Calculated properties

According to WC, Ag2HgSnS2Te2 (C2) has a computed gap between filled and empty levels of 0.045 eV.
At the DFT-r2SCAN level, Sn₂TiO₄ (P4₂/mbc, no. 135) shows a lattice constant a of 8.536 Å and a lattice constant c of 5.924 Å. Experiment gives it a = 8.492, c = 5.923 Å (X-ray diffraction).
According to DFT-PBEsol, Ga_Ge (site 2 of 8) in ordered GeS₀.₃₇₅Se₀.₁₂₅Te₀.₅ (P1, no. 1) (1 out of 16) has a lattice constant a of 3.967 Å, a lattice constant b of 9.046 Å, a lattice constant c of 10.96 Å, a mean distance from the doped site to its 6 nearest neighbours of 2.912 Å and a change in volume per atom of -0.930 %.
According to r2SCAN+D3(BJ), a neutral O vacancy (site 1 of 2) in H3CuZnO3Cl (P21/m) (36-atom cell) has a net spin moment of the cell of 2 μB and a largest spin moment on one atom of 0.693 μB.
According to PBEsol+DMFT, the (110) surface of Ti2FeCoSb2 (I-42d) (6.2 Å film) has a largest lasting moment of a d shell in the paramagnet of 1.412 μB, a largest instantaneous moment of a d shell of 2.090 μB and a mass enhancement of the quasiparticles of 2.079.
At the BEEF-vdW level, Sn substituting for Sb (site 2 of 3) in Al6AsSb5 (C2) (1 in 20) shows a computed widest gap near the Fermi level of 1.049 eV and a computed gap between filled and empty levels of 0.000 eV.
According to DFT-HSE06, the (100) TiSiNbGe₃ surface (C2, no. 5) (8.6 Å thick film) has a density of states within about 0.2 eV of the Fermi level of 0.418 states/eV per atom.
According to DFT-r2SCAN, Ga substituting for Al (site 3 of 3) in FeCo6Al5 (C2/m) (1 in 15) has a substitution energy of 0.67 eV.
At the HISS+SOC level, Li₄Sc₃InTe₈ (C2/m, no. 12) shows a computed band gap of 0.47 eV.
At the r2SCAN-L level, WMoSTe3 (Pm) shows a density of states within about 0.4 eV of the Fermi level of 0.306 states/eV per atom.
According to DFT (LDA), cubic K₂ReBr₆ (remark: not the ground state) has a net magnetic moment of 0.33 μB/atom.
At the r2SCAN+D3(BJ) level, V_Zn⁰ (4-fold site) in Sr₂Zn₃InAl₄ (P4̄m2, no. 115) (periodic cell with 30 atoms) shows a density of states within about 0.4 eV of the Fermi level of 0.324 states/eV per atom.